DFT results

We ran r²SCAN on Mo2WGe2 [P4/mbm] and found that its volume is 15.2 Å³/atom.
When MgIrRuMnC [Pmmm] is calculated with HSE06 (remark: not the ground state), the volume is 13.2 Å³/atom.
We ran r²SCAN on RhCuIn3 [I4mm] and found that its volume is 18.6 Å³/atom.
We ran SevenNet-l3i5 (machine-learned potential) on Al4V3C6 [R-3m] and found that its volume is 10.2 Å³/atom.
We ran CHGNet 0.3.0 (machine-learned potential) on Ag2GeTe3 [Cmc21] (remark: doubtful: it relaxed to a cell whose proportions differ from the given one's by over 8%) and found that its volume is 31.3 Å³/atom.
When Sb2S3 [R-3c] is calculated with PBEsol (remark: doubtful: it relaxed to a cell whose proportions differ from the given one's by over 8%), the volume is 26.0 Å³/atom. When Sb2S3 (Pnma) is measured, the volume is 24.33 Å³/atom (225 K, diffraction).
When Ga4B3N6Sb [R3m] is calculated with r²SCAN, the volume is 10.7 Å³/atom.
We ran PET-OMat-S (machine-learned potential) on Be2Mg3Se2Te3 [R3m] (-2% biaxial strain in the (0001) plane) and found that its volume is 26.1 Å³/atom.
When layered perovskite Sr2RuO4 (at 10 GPa) is calculated with PBEsol, the volume is 12.6 Å³/atom. In the lab, Sr2RuO4 (I4/mmm) at ambient pressure shows a volume of 13.60 Å³/atom (diffraction).
When FeCo3Au3 [Cm] (-1.5% uniaxial strain along [100]) is calculated with EAM (force field), the volume is 13.6 Å³/atom.
We ran r²SCAN on TiMnIrNi [P42/mmc] and found that its volume is 13.5 Å³/atom.
We ran rev-vdW-DF2 on Ni2Se3S [C2/m] (+1.5% biaxial strain in the (010) plane) and found that its volume is 17.6 Å³/atom.
We ran rev-vdW-DF2 on Pb2AlTaO6 [R-3] and found that its volume is 15.6 Å³/atom.
When Ga6AlN2As5 [Cm] (-2.4% uniaxial strain along [010]) is calculated with PBEsol, the volume is 18.6 Å³/atom.
We ran r²SCAN on Ga4SiC4 [P63mc] and found that its volume is 11.9 Å³/atom.
When CdBi2S4 [R-3m] (+0.75% uniaxial strain along [1-100]) is calculated with HSE06+D3, the volume is 24.6 Å³/atom.
When Nb2TiMo [P4/mmm] is calculated with PBEsol, the volume is 16.6 Å³/atom.
We ran PET-OMat-S (machine-learned potential) on PdCo4 [I4/m] and found that its volume is 11.9 Å³/atom.
We ran BEEF-vdW on LaPtAs [I41md] and found that its volume is 23.3 Å³/atom.
We ran r²SCAN on FeCoSi [Pnma] (remark: doubtful) and found that its volume is 11.0 Å³/atom.
When Zr2FeSi2 [C2/m] is calculated with MACE-MPA-0 (machine-learned potential), the volume is 16.0 Å³/atom.
When La3Pt3Bi4 [I-43d] (+2% biaxial strain in the (001) plane) is calculated with PET-OMAD-S (machine-learned potential), the volume is 26.3 Å³/atom.
When Cd2Al3 [P-3m1] is calculated with rMS-RPBEl, the volume is 21.4 Å³/atom.
We ran PBEsol on LaHgSbS [R-3m] (-2.4% biaxial strain in the (0001) plane) and found that its volume is 27.1 Å³/atom.
We ran PBEsol on CsAuO [Cmcm] and found that its volume is 29.7 Å³/atom. Experiment gives CsAuO (I4/mmm) a volume of 26.54 Å³/atom (diffraction).
When GaB4AsSb4 [Cm] (-2.4% biaxial strain in the (001) plane) is calculated with PET-OMAD-S (machine-learned potential), the volume is 18.0 Å³/atom.
When In3Ga5N5As3 [Pmm2] is calculated with MACE-MPA-0 (machine-learned potential) (remark: doubtful: it relaxed to a cell whose proportions differ from the given one's by over 8%), the volume is 17.1 Å³/atom.
We ran PET-OMat-S (machine-learned potential) on Ti5VAlC3 [R3m] (-0.5% uniaxial strain along [0001]) and found that its volume is 13.0 Å³/atom.
We ran r²SCAN on Ag2HgSiS4 [Pmn21] (-3% biaxial strain in the (001) plane) and found that its volume is 21.7 Å³/atom.
We ran r2SCAN+D3(BJ) on CH4N2Se [P21212] (at 2 GPa) and found that its volume is 10.3 Å³/atom.
We ran PBEsol on NbSn2 [Fddd] (+0.8% biaxial strain in the (001) plane) and found that its volume is 22.1 Å³/atom. As measured, unstrained NbSn2 (Fddd) has a volume of 22.12 Å³/atom (diffraction).
We ran PBEsol on Nb2WCo4Ag [Pmmm] (-3% uniaxial strain along [100]) and found that its volume is 13.1 Å³/atom.